Calculated properties

[r2SCAN] PbZrO3 (Cm): computed energy band gap = 3.1 eV
[r2SCAN] SmAsO4 (I41/amd) (remark: 4f levels left out): computed energy band gap = 4.8 eV
[r2SCAN] NaAlP2S6 (Fdd2, #43): computed energy band gap = 3.1 eV
[r2SCAN] PrNi2B2C (I4/mmm, #139) (remark: 4f levels left out): computed energy band gap = 0.0 eV [measured: band gap 0 eV (metallic, no gap)]
[r2SCAN+rVV10] SrAl2Se2S2 (Cccm): computed energy band gap = 3.9 eV
[r2SCAN] Sr2Fe3O3S2 (Pbam, #55): computed energy band gap = 0.8 eV
[r2SCAN+U] MgMnTeO6 (P312, #149): computed energy band gap = 2.6 eV
[r2SCAN+U] HfMoO4 (I41/amd, #141): computed energy band gap = 3.0 eV
[r2SCAN] Ba2Nb2O7 (Cmc21, #36): computed energy band gap = 3.3 eV
[r2SCAN] Ce4NS3Cl3 (Cmc21, #36): computed energy band gap = 0.8 eV
[r2SCAN] Engel's salt (KMgH9C2O10): computed energy band gap = 5.8 eV
[r2SCAN] Sr2(CN2)Cl2 (C2/m, #12): computed energy band gap = 4.8 eV
[r2SCAN] Rb4Mg3H10 (Cmce, #64): computed energy band gap = 4.0 eV
[r2SCAN] BaCr2As2 (I4/mmm): computed energy band gap = 0.0 eV [measured: band gap 0 eV (ThCr2Si2 type tetragonal, metallic, no gap)]
[r2SCAN] double perovskite Sr2InOsO6: computed energy band gap = 1.3 eV
[r2SCAN+rVV10] Nb3S2 (I4/mmm, #139): computed energy band gap = 0.0 eV
[r2SCAN+rVV10] elpasolite cesium sodium lanthanum bromide (Fm-3m, #225): computed energy band gap = 4.6 eV
[r2SCAN] ZnMnCr4Se8 (F-43m, #216): computed energy band gap = 0.8 eV
[r2SCAN] Ba2LuBiO6 (R-3, #148): computed energy band gap = 2.3 eV
[r2SCAN] SrRhTeO6 (P312, #149): computed energy band gap = 0.3 eV
[r2SCAN] TlFe2S3 (P21/m, #11): computed energy band gap = 1.2 eV
[r2SCAN+rVV10] Pb3SnTe4 (Pmn21, #31): computed energy band gap = 0.8 eV
[r2SCAN] Ta9NbO25 (I-4, #82): computed energy band gap = 3.4 eV
[r2SCAN+rVV10] CsCl-type barium sulphide: computed energy band gap = 1.9 eV [measured: BaS (rock salt, Fm-3m): band gap 3.8 eV (indirect)]